Simulation summary

W2SSe3 (P-6m2) by GFN1-xTB (tight binding) -> calculated largest spacing between adjacent energy levels near the Fermi level 1.033 eV, calculated energy separation between the highest filled and lowest empty states 1.033 eV
Hf1 S4 Se2 Sn2, neutral Vac_{Se} (next to 3 Sn) in a sheet, calculated in a cell of 27 atoms by HSE06 hybrid DFT -> calculated largest spacing between adjacent energy levels near the Fermi level 1.118 eV, calculated energy separation between the highest filled and lowest empty states 1.118 eV
Zn2SSe (P-4m2), neutral Zn interstitial, 32-atom cell by rev-vdW-DF2 -> calculated largest spacing between adjacent energy levels near the Fermi level 0.880 eV, calculated energy separation between the highest filled and lowest empty states 0.000 eV
tetragonal As1 Ca2 Rb2 Sb1 (P4mm), neutral Rb_{i}, +1.5% biaxial strain in the (001) plane, 24-atom supercell by DFT (PBEsol) -> calculated largest spacing between adjacent energy levels near the Fermi level 1.360 eV, calculated energy separation between the highest filled and lowest empty states 0.000 eV
monoclinic Al4 In1 Sb5 (Cm) by HSEsol -> calculated largest spacing between adjacent energy levels near the Fermi level 1.461 eV, calculated energy separation between the highest filled and lowest empty states 1.461 eV
rhombohedral Al1 Ga1 In1 O6 Sc1 (R3) by HSEsol -> calculated largest spacing between adjacent energy levels near the Fermi level 4.986 eV, calculated energy separation between the highest filled and lowest empty states 4.986 eV
rhombohedral Cd1 Cs1 F3 (R-3m), Ba_{Cs}, +3% biaxial strain in the (111) plane (indexed on the ordered cell), 1 in 8 by AM05 -> calculated largest spacing between adjacent energy levels near the Fermi level 3.145 eV, calculated energy separation between the highest filled and lowest empty states 0.000 eV
Ga2Al2PAs3 (P-4m2), C substituting for P, 1 in 4 by r2SCAN+D3(BJ)-ATM -> calculated largest spacing between adjacent energy levels near the Fermi level 1.396 eV, calculated energy separation between the highest filled and lowest empty states 0.000 eV
tetragonal Cd1 Ga2 Ge1 N4 (I-4), Hg_{Cd}, 1-in-4 doping, with +1.5% equibiaxial strain parallel to (001) by AM05 -> calculated largest spacing between adjacent energy levels near the Fermi level 0.831 eV, calculated energy separation between the highest filled and lowest empty states 0.831 eV
cubic C4 Ge3 Si1 (P-43m) by r2SCAN meta-GGA -> calculated largest spacing between adjacent energy levels near the Fermi level 2.036 eV, calculated energy separation between the highest filled and lowest empty states 2.036 eV
trigonal Ge1 Si5 (P3m1), C_{Ge} (site 2 of 2), 1/6 substitution by GFN1-xTB (tight binding) -> calculated largest spacing between adjacent energy levels near the Fermi level 0.362 eV, calculated energy separation between the highest filled and lowest empty states 0.362 eV
rhombohedral Cs2 O1 (R-3m), neutral Vac_{Cs}, calculated in a cell of 36 atoms by HSE06 hybrid DFT -> calculated largest spacing between adjacent energy levels near the Fermi level 0.969 eV, calculated energy separation between the highest filled and lowest empty states 0.280 eV, total spin moment m_s of the cell 1 μB, maximum atom-resolved spin moment 0.453 μB [experimental value: undoped Cs2 O1 (R-3m): band gap 2.0 eV]
Na2Sb4O11 (R-3c), neutral O vacancy (site 3 of 3), 34-atom cell by DFT (PBEsol) -> calculated largest spacing between adjacent energy levels near the Fermi level 0.776 eV, calculated energy separation between the highest filled and lowest empty states 0.776 eV
cubic Cr2 Mn1 O4 (F-43m), Sn_{Cr}, 1/8 substitution by r2SCAN meta-GGA (remark: doubtful: the moment doesn't fit the electron count, so bands are partly filled on this k-mesh) -> calculated largest spacing between adjacent energy levels near the Fermi level 1.781 eV, calculated energy separation between the highest filled and lowest empty states 0.000 eV [experimental value: undoped Cr2 Mn1 O4 (Fd-3m): band gap 2.5 eV (single crystal, 10 K, optical conductivity onset from reflectivity)]
rhombohedral Mg1 Se2 Sr1 (R-3m), Ag_{Sr}, -1.5% biaxial strain in the (0001) plane (cubic {111}), 1 in 7 substituted by HSE03 -> calculated largest spacing between adjacent energy levels near the Fermi level 2.705 eV, calculated energy separation between the highest filled and lowest empty states 0.000 eV, total spin moment m_s of the cell 1 μB, maximum atom-resolved spin moment 0.063 μB
trigonal Mg2 O3 Zn1 (P-3m1), neutral Zn_{Mg}, calculated in a cell of 24 atoms by DFT (PBEsol) -> calculated largest spacing between adjacent energy levels near the Fermi level 2.607 eV, calculated energy separation between the highest filled and lowest empty states 2.607 eV
rhombohedral Mg3 O5 Zn2 (R-3m) by PBE0 -> calculated largest spacing between adjacent energy levels near the Fermi level 5.000 eV, calculated energy separation between the highest filled and lowest empty states 5.000 eV
Al4PAs3 (Pmm2), under -2.4% of biaxial strain in the (001) plane by DFT-LDA -> calculated largest spacing between adjacent energy levels near the Fermi level 0.976 eV, calculated energy separation between the highest filled and lowest empty states 0.976 eV
cubic Li3Bi, Te_{Bi}, 1/8 substitution by DFT (PBEsol) (remark: doubtful: the moment doesn't fit the electron count, so bands are partly filled on this k-mesh) -> calculated largest spacing between adjacent energy levels near the Fermi level 0.375 eV, calculated energy separation between the highest filled and lowest empty states 0.000 eV [experimental value: undoped Li3Bi (Fm-3m): band gap 0.7 eV (thermal gap)]
rhombohedral B2 Mg1 O6 Ti1 (R-3), Cu_{Mg}, 25% Cu substitution by revPBE -> calculated largest spacing between adjacent energy levels near the Fermi level 1.588 eV, calculated energy separation between the highest filled and lowest empty states 0.000 eV
willemite-II Si3N4 by mBJ -> calculated largest spacing between adjacent energy levels near the Fermi level 5.375 eV, calculated energy separation between the highest filled and lowest empty states 5.375 eV [experimental value: Si3N4 (amorphous): band gap 5.0 eV (approximate value)]
monoclinic Nb1 O4 Y1 (P2_1), neutral Vac_{O} (next to 2 Nb, 3 O and 2 Y), calculated in a cell of 24 atoms by HSE06@PBE -> calculated largest spacing between adjacent energy levels near the Fermi level 3.220 eV, calculated energy separation between the highest filled and lowest empty states 1.011 eV [experimental value: undoped Nb1 O4 Y1 (monoclinic fergusonite, C2/c): band gap 4.55 eV (powder, UV-vis diffuse reflectance)]
trigonal Al1 As3 Ga1 In1 (P3m1), Si_{Ga}, 1/4 substitution by PBE0 (remark: doubtful) -> calculated largest spacing between adjacent energy levels near the Fermi level 0.502 eV
hexagonal Pb1 S1 (P6_3mc) by HSE06 hybrid DFT -> calculated largest spacing between adjacent energy levels near the Fermi level 0.712 eV, calculated energy separation between the highest filled and lowest empty states 0.712 eV [experimental value: Pb1 S1 (Fm-3m): band gap 0.41 eV (powder, diffuse reflectance)]